Simulation summary

vdW-DF3-opt1 gives Bi2Sn3Sb6 (space group R3m) (at 2 GPa) a calculated bandgap of 0.0 eV.

optPBE-vdW predicts that C3Ge12Si (space group R3m) has a calculated bandgap of 0.0 eV.

mBEEF predicts that CsNa2SbSe4 (space group I-42m) (-0.8% uniaxial strain along [100]) has a hole conductivity effective mass (directional harmonic mean) of 3.750 m₀, an energy relative to the unstrained structure of -0.192 meV per atom and a stress along the uniaxial loading direction (positive for tension) of -0.181 GPa.

r²SCAN gives FeCo3Ni4 (space group Immm) (+1.6% biaxial strain in the (100) plane) a net spin moment of 1.4 μB/atom.

PBEsol predicts that AmO2 (space group Fm-3m) (+2.25% biaxial strain in the (001) plane, other dimensions held) (remark: without LO-TO splitting) has a highest phonon wavenumber at q = 0 (without LO–TO splitting) of 428 1/cm.

OFR2 gives Ru3CoAgAl4 (space group Fmm2) (+3.6% biaxial strain in the (001) plane) a spin polarisation of the electronic states near the Fermi level of -7.95 % and a maximum local spin moment of 1.893 μ_B.

rev-vdW-DF2 gives GaBN2 (space group P-6m2) a volume per atom of 13 A^3/atom.

TPSS gives AlB4N5 (space group I-4) (+1.5% uniaxial strain along [001]) a volume per atom of 7 A^3/atom.

SevenNet-l3i5 (machine-learned potential) gives In3GaAl2As6 (space group Cm) (-1.2% biaxial strain in the (001) plane) a volume per atom of 26 A^3/atom.

HSE06 gives Pb2CSn (space group Ama2) (+1.5% biaxial strain in the (001) plane, other dimensions held) an average DOS within approximately ±0.2 eV of the Fermi level of 0.275 states/eV per atom.

r2SCAN+D3(BJ) gives C18H8N4S2 (space group C2/m) (at 1 GPa) a volume per atom of 10 A^3/atom.

PBEsol predicts that Fe2N (space group P-31m) has a volume per atom of 9 A^3/atom. In the lab, it shows a volume of 9.75 Å³/atom (diffraction).

HSE06 gives ZnTiGeO5 (space group C2/c) a crystal density of 4.564 g/cc, a ⟨dNN⟩ of 1.811 Å, a length of lattice vector a of 7.485 Å, a cell parameter along the b axis of 8.122 Å, a c-axis lattice parameter of 7.297 Å and a β (conventional cell) of 119.3 degrees.

PET-OMAD-S (machine-learned potential) gives LiF2H (space group R-3m) a volume per atom of 8 A^3/atom.

PBEsol gives Ir2AgCuAl2 (space group P4mm) (on the lattice of Ir2NiCuAl2) a calculated bandgap of 0.0 eV.

PBEsol predicts that Ba4Co4SiGe3 (space group I4mm) (+0.5% biaxial strain in the (001) plane) has a volume per atom of 26 A^3/atom.